Simulation summary

Measurements on Sb2SeTe2 (rhombohedral tetradymite-type, R-3m) at ambient pressure find a highest zone-centre phonon of 168 cm⁻¹ (300 K, polarised micro-Raman). We ran r2SCAN+D3(BJ) on tetradymite-type Sb₂SeTe₂ (R-3m, no. 166) (at 3 GPa) (remark: without LO-TO splitting) and found that its highest phonon wavenumber at q = 0 (without LO–TO splitting) is 191 cm⁻¹.
We ran r2SCAN on TiIrZnAl (F-43m) (remark: doubtful) and found that its κ_l,avg (300 K) is 8.224 W m⁻¹ K⁻¹ and its lattice thermal conductivity (κ_xx + κ_yy + κ_zz)/3 at 300 K with one isotope per element is 8.449 W m⁻¹ K⁻¹.
We ran r2SCAN+D3(BJ)-ATM on In₄Si₃GeO₁₄ (R-3m, no. 166) and found that its one-third of the trace of the high-frequency dielectric tensor is 3.977, its polarization-averaged long-wavelength refractive index is 1.994 and its birefringence (n_e − n_o) is -0.021.
Experiment gives PbSe (Fm-3m) a zone-centre TO phonon of 5.4 meV (far-infrared reflection). We ran rev-vdW-DF2 on rock-salt lead selenide (Fm-3m, no. 225) (remark: without LO-TO splitting) and found that its highest phonon wavenumber at q = 0 (without LO–TO splitting) is 48 cm⁻¹.
Experiment gives BaTa2O6 (orthorhombic) a band gap of 4.1 eV. We ran rev-vdW-DF2 on BaTa2O6 (P4/mmm) and found that its calculated VBM–CBM gap is 2.23 eV.
We ran PBEsol on ScZnGaAl (Pmmm, no. 47) and found that its ΔE_f is -0.49 eV per atom.
Experiment gives unstrained Mn3Ge (phase not stated) a band gap of 0 eV (a metal, no gap). When hexagonal Mn₃Ge (P6₃/mmc, no. 194) (+2.4% biaxial strain in the (0001) plane, other dimensions held) is calculated with r2SCAN, the calculated VBM–CBM gap is 0.00 eV.
When Ga4PSb3 (Cm) (-2.4% biaxial strain in the (001) plane) is calculated with PBEsol, the average volume per atom is 25.4 Å3/atom.